First-principles data

1. CrCa3O4F (No. 140): PBE+U volume per atom 13.1 A^3/atom
2. Al4P3As (No. 8), +3.6% biaxial strain in the (001) plane: GGA-PBE calculated direct gap Eg,dir 1.444 eV
3. Fe2LuO4 (No. 12), -2% biaxial strain in the (001) plane: MACE-MPA-0 (machine-learned potential) volume per atom 12.9 A^3/atom; vs measured: unstrained Fe2LuO4 (R-3m): volume 12.34 Å³/atom (diffraction)
4. Sn2GeSi3N8 (No. 6), -3% biaxial strain in the (001) plane, other dimensions held: GGA-PBEsol average distance from each atom to its closest neighbor 1.769 angstrom, shortest bond length from Ge to its first coordination sphere 1.805 angstrom, d_max from Ge to its first coordination shell 1.838 angstrom
5. Al3Rh (No. 221): MACE-MPA-0 (machine-learned potential) G_VRH 48.93 GPa, VRH Young's modulus 132.1 GPa, C11 197.8 GPa, C12 121.5 GPa, C44 57.78 GPa, ν_VRH 0.350
6. Al2YN3 (No. 156): GGA-PBEsol calculated energy gap 2.12 eV
7. BAlSb2 (No. 115), +2.4% uniaxial strain along [110], other dimensions held: MACE-MPA-0 (machine-learned potential) lowest ω_opt(Γ) (< 0 if imaginary) 81.73 1/cm
8. WMoSe4 (P-6m2), +2% biaxial strain in the (0001) plane, other dimensions held: r2SCAN+D3(BJ) harmonic average of the effective mass of holes over crystal directions 0.798 mₑ, elastic strain energy 11.96 meV/atom, avg. in-plane stress (+ = tension) 4.517 GPa
9. MnFePt2Ni4 (Pmmm): DFT-LDA DOS within ~0.2 eV of EF 0.991 states/eV per atom, electron spin polarization in an energy window around EF -9.20 %, highest spin moment of any atom 3.134 Bohr magnetons
10. MgCdSSe (No. 156), +1.5% biaxial strain in the (0001) plane: GGA-PBEsol volume per atom 25.7 A^3/atom
11. NiMn2 (No. 139): PET-OMat-S (machine-learned potential) (remark: not the ground state) bulk modulus 112 GPa
12. Zn3PbS4 (No. 160): GGA-PBE effective mass of electrons 0.66 mₑ
13. tetragonal scheelite NaO4I: HSE06@PBE calculated energy gap 3.93 eV
14. Ti3NbSi3Ge (No. 6), +2% uniaxial strain along [100]: GGA-PBEsol volume per atom 15.0 A^3/atom
15. Cd4CF4 (No. 139): HSE06@PBE calculated energy gap 2.34 eV
16. TlI3 (No. 139): PBEsol+D3(BJ) (remark: doubtful: it includes the strain energy of another functional's geometry) enthalpy of formation -0.62 eV per atom
17. TiZrPbSrO6 (No. 99), -3% uniaxial strain along [001]: GGA-PBEsol elastic strain energy 5.425 meV/atom, uniaxial stress (tension positive) -4.658 GPa
18. BaPbHf2O6 (P4/mmm): DFT-LDA (remark: doubtful: it includes the strain energy of another functional's geometry) enthalpy of formation -3.25 eV per atom
19. Ga2AlN3 (Cc): GGA-PBEsol total energy with respect to the Imm2-ordered phase -0.183 meV/atom
20. TiTe2, sheet: GGA-PBEsol DOS within ~0.2 eV of EF 0.485 states/eV per atom
21. Fe6ZrGe6 (No. 191): optB88-vdW DOS within ~0.4 eV of EF 0.922 states/eV per atom, electron spin polarization in an energy window around EF -23.09 %, highest spin moment of any atom 1.837 Bohr magnetons; vs measured: ordered moment 1.96 μB (for Fe, 2 K, powder neutron diffraction)
22. AlCo2CuO4 (No. 12): GGA-PBEsol DOS within ~0.2 eV of EF 0.365 states/eV per atom
23. Pt3CoGeSi3 (No. 6): LAK DOS within ~0.2 eV of EF 0.277 states/eV per atom
24. Mo2SSe3 (No. 156), +0.75% biaxial strain in the (0001) plane: MS2 calculated direct gap Eg,dir 1.083 eV